DFT results

CsCl-type ScRu (+3% uniaxial strain along [110]) was studied in SevenNet-l3i5 (machine-learned potential) (remark: without LO-TO splitting), where its highest Γ-point phonon frequency equals 195 cm-1.

Experimentally, unstrained GeO2 (P3121) has a highest zone-centre phonon of 960 cm⁻¹ (Raman). alpha-quartz GeO2 in P3221 (-1.2% biaxial strain in the (0001) plane) was studied in GGA-PBE (remark: without LO-TO splitting), where its highest Γ-point phonon frequency equals 881 cm-1.

tetragonal ordered W0.5Mo0.5O3 in P4mm, #99 was studied in vdW-DF2 (remark: without LO-TO splitting), where its highest Γ-point phonon frequency equals 955 cm-1.

ReSSe in P-6m2 was studied in PBE+D3(BJ) (remark: without LO-TO splitting), where its highest Γ-point phonon frequency equals 345 cm-1.

Within SevenNet-0 (machine-learned potential), cubic Ba2ZrSnO6 in Fm-3m, #225 (remark: without LO-TO splitting) is found to have a highest Γ-point phonon frequency of 726 cm-1.

rhombohedral ordered In0.5Al0.5P0.5Sb0.5 in R3m, #160 (+1% biaxial strain in the (0001) plane) was studied in SevenNet-l3i5 (machine-learned potential) (remark: without LO-TO splitting), where its highest Γ-point phonon frequency equals 414 cm-1.

Within GGA-PBEsol, NbGe2 in I4/mmm (at 3 GPa) (remark: without LO-TO splitting) is found to have a highest Γ-point phonon frequency of 229 cm-1.

tetragonal CSi9 in I-4, #82 was studied in r²SCAN (remark: without LO-TO splitting), where its highest Γ-point phonon frequency equals 688 cm-1.

Within PET-OMat-S (machine-learned potential), tetragonal CrZrCN in P4/mmm, #123 (remark: not the ground state; without LO-TO splitting) is found to have a highest Γ-point phonon frequency of 598 cm-1.

Within EAM (force field), tetragonal Fe5Co4Pt in P4/mmm, #123 (remark: doubtful: it relaxed to a cell whose proportions differ from the given one's by over 8%; without LO-TO splitting) is found to have a highest Γ-point phonon frequency of 289 cm-1.

L10 CoPt in P4/mmm, #123 was studied in PET-OMat-S (machine-learned potential) (remark: without LO-TO splitting), where its highest Γ-point phonon frequency equals 206 cm-1.

monoclinic TiNb2Mo5 in Cm, #8 was studied in MACE-MPA-0 (machine-learned potential) (remark: without LO-TO splitting), where its highest Γ-point phonon frequency equals 264 cm-1.

Within Stillinger-Weber (force field), monoclinic ordered Cd0.5Hg0.5Se0.25Te0.75 in Cm, #8 (remark: without LO-TO splitting) is found to have a highest Γ-point phonon frequency of 228 cm-1.

rhombohedral ScIn2AlO6 in R3, #146 was studied in MACE-MPA-0 (machine-learned potential) (remark: without LO-TO splitting), where its highest Γ-point phonon frequency equals 616 cm-1.

trigonal ZrWC in P3m1, #156 was studied in r²SCAN (remark: without LO-TO splitting), where its highest Γ-point phonon frequency equals 614 cm-1.

Within PET-OMat-S (machine-learned potential), trigonal CoPd2Si6 in P-3m1, #164 (remark: without LO-TO splitting) is found to have a highest Γ-point phonon frequency of 367 cm-1.

Within GGA-PBEsol, Bi2O2Se in I4/mmm (-1.6% uniaxial strain along [001]) (remark: without LO-TO splitting) is found to have a highest Γ-point phonon frequency of 433 cm-1.

Experiment gives unstrained Sb (R-3m) a highest zone-centre phonon of 150.8 cm⁻¹ (single crystal, 290 K, femtosecond pump-probe reflectivity). Within GGA-PBE, rhombohedral Sb in R-3m (+1.5% uniaxial strain along [11-20], other dimensions held) (remark: without LO-TO splitting) is found to have a highest Γ-point phonon frequency of 143 cm-1.

Within MACE-MPA-0 (machine-learned potential), CoNiAl2 in P4mm (remark: without LO-TO splitting) is found to have a highest Γ-point phonon frequency of 314 cm-1.

A nanosheet of WTe2 (+0.8% biaxial strain in its plane) was studied in GGA-PBE (remark: without LO-TO splitting), where its highest Γ-point phonon frequency equals 239 cm-1.

In the lab, unstrained ZrO2 (monoclinic, P21/c) shows a highest zone-centre phonon of 753 cm⁻¹ (powder, Raman spectroscopy). anatase-type ZrO2 (-1% uniaxial strain along [001]) was studied in GGA-PBEsol (remark: without LO-TO splitting), where its highest Γ-point phonon frequency equals 611 cm-1.

Within GGA-PBE, Sr3CdF8 in Pm-3m (remark: without LO-TO splitting) is found to have a highest Γ-point phonon frequency of 351 cm-1.

As measured, unstrained AgCrSe2 (R3m) has a highest zone-centre phonon of 263.7 cm⁻¹ (single crystal, in the basal plane, 14 K, infrared reflectivity). Within CHGNet 0.3.0 (machine-learned potential), rhombohedral AgCrSe2 in R3m, #160 (+0.5% biaxial strain in the (0001) plane) (remark: without LO-TO splitting) is found to have a highest Γ-point phonon frequency of 210 cm-1.

trigonal ordered TiMo0.5W0.5Fe4 in P3m1, #156 was studied in PET-OMat-S (machine-learned potential) (remark: without LO-TO splitting), where its highest Γ-point phonon frequency equals 373 cm-1.